Simulation summary

Q: What does PET-MAD-S 1.6 (machine-learned potential) give for ZrGeO4 (I41/a) (-0.75% biaxial strain in the (001) plane)?
A: The volume is 10.4 A^3/atom.
Experimentally, unstrained ZrGeO4 (I41/a) has a volume of 10.41 Å³/atom (diffraction).

Task: estimate the PET-OMat-S+D3(BJ) (machine-learned potential) result for PtSr₂Se (R3̄m).
Answer: volume 29.1 A^3/atom

Task: estimate the r²SCAN result for Ca4BiTe2Br (I4/mmm).
Answer: volume 32.3 A^3/atom

Q: What does LDA give for Ru₂GeAl (P4/mmm)?
A: The volume is 13.1 A^3/atom.

Task: estimate the r²SCAN result for ordered AuSn₀.₇₅Ge₀.₂₅As (P1).
Answer: volume 24.3 A^3/atom

Task: estimate the PET-MAD-S 1.6 (machine-learned potential) result for PbSnSeTe (P21/m).
Answer: volume 31.5 A^3/atom

Task: estimate the MACE-MPA-0+D3(BJ) (machine-learned potential) result for Rb2BaCd2O4 (C2/m).
Answer: volume 21.6 A^3/atom

Task: estimate the r²SCAN+D3(BJ) result for Pt₂HfSe₅Te (P3m1) ((0001) biaxial strain, ε = -1.6%).
Answer: volume 23.5 A^3/atom

Q: What does LDA give for HBr phase III (Cmc2₁) (at p = 1 GPa)?
A: The volume is 17.1 A^3/atom.
In experiments on HBr (Cmc21) at ambient pressure, the volume is 23.36 Å³/atom (diffraction).

Task: estimate the PET-MAD-S 1.6 (machine-learned potential) result for MgZn4Se5 (I-4m2).
Answer: volume 23.4 A^3/atom

Task: estimate the rVV10 result for SnClBr3 (Cc).
Answer: volume 30.6 A^3/atom

Q: What does r²SCAN+D3(BJ)-ATM give for ZrMo3C4 (I4/mmm)?
A: The volume is 10.9 A^3/atom.

Q: What does HSE give for MgPd₂Zr (P6₃/mmc)?
A: The volume is 17.8 A^3/atom.

Q: What does LDA give for hexagonal GaTe (P63/mmc) (+2.4% uniaxial strain along [1-100])?
A: The volume is 29.6 A^3/atom.
In the lab, unstrained GaTe (C2/m) shows a volume of 29.94 Å³/atom (diffraction).

Q: What does HSE give for CuAgAu₂ (Immm)?
A: The volume is 16.3 A^3/atom.

Task: estimate the MACE-MPA-0 (machine-learned potential) result for AgLaMgSi₂ (I4̄m2).
Answer: volume 20.5 A^3/atom

Task: estimate the MACE-MPA-0 (machine-learned potential) result for ZrVC2 (P63/mmc) (remark: doubtful: it relaxed to a cell whose proportions differ from the given one's by over 8%).
Answer: volume 10.8 A^3/atom

Task: estimate the r²SCAN result for SrMg2P2O8 (P-3).
Answer: volume 14.3 A^3/atom

Task: estimate the SCAN+rVV10 result for wurtzite-derived Mg₂PN₃ (uniaxially strained by +0.5% along [001]).
Answer: volume 10.7 A^3/atom
When unstrained Mg2PN3 (Cmc21) is measured, the volume is 10.87 Å³/atom (diffraction).

Task: estimate the rev-vdW-DF2 result for In3AlAs2Sb2 (P3m1) (at 6 GPa).
Answer: volume 27.8 A^3/atom

Q: What does LDA give for ZnSe?
A: The volume is 21.5 A^3/atom.
When it is measured, the volume is 22.55 Å³/atom (diffraction).

Q: What does PET-MAD-S 1.6+D3(BJ) (machine-learned potential) give for 1T-HfSe2 (P-3m1) (at 3 GPa)?
A: The volume is 23.3 A^3/atom.

Task: estimate the MACE-MPA-0 (machine-learned potential) result for tetragonal YNbO4 (I41/a) (-1.5% uniaxial strain along [001]).
Answer: volume 12.9 A^3/atom
Experimentally, unstrained YNbO4 (C2/c) has a volume of 12.36 Å³/atom (diffraction).

Task: estimate the LDA result for Ag2AsS3 (Imm2) (-1.5% biaxial strain in the (100) plane).
Answer: volume 20.4 A^3/atom

Task: estimate the optB86b-vdW result for kesterite-type SnZnCu₂S₄.
Answer: volume 20.0 A^3/atom
As measured, SnZnCu2S4 (I-4) has a volume of 20.02 Å³/atom (293 K, diffraction).

Q: What does HSE give for HgZn₂AsI₃ (Pm) ((010) biaxial strain, ε = +0.8%)?
A: The volume is 36.1 A^3/atom.

Task: estimate the PET-OMAD-S (machine-learned potential) result for ordered Cd₀.₈Hg₀.₂S₀.₄Se₀.₆ (R3m).
Answer: volume 26.9 A^3/atom

Task: estimate the vdW-DF-cx result for orthorhombic RuB₂ ((100) biaxial strain, ε = -1%).
Answer: volume 8.8 A^3/atom
As measured, unstrained RuB2 (Pmmn) has a volume of 8.97 Å³/atom (diffraction).

Task: estimate the r²SCAN+rVV10 result for PbGeSe2 (P4/nmm).
Answer: volume 25.9 A^3/atom

Q: What does SevenNet-0 (machine-learned potential) give for GeBiF₅ (C2/c)?
A: The volume is 20.0 A^3/atom.

Task: estimate the r²SCAN result for ZnAsP (C2).
Answer: volume 20.0 A^3/atom

Q: What does SCAN give for γ-CuBr (F4̄3m)?
A: The volume is 22.3 A^3/atom.
In the lab, it shows a volume of 23.03 Å³/atom (diffraction).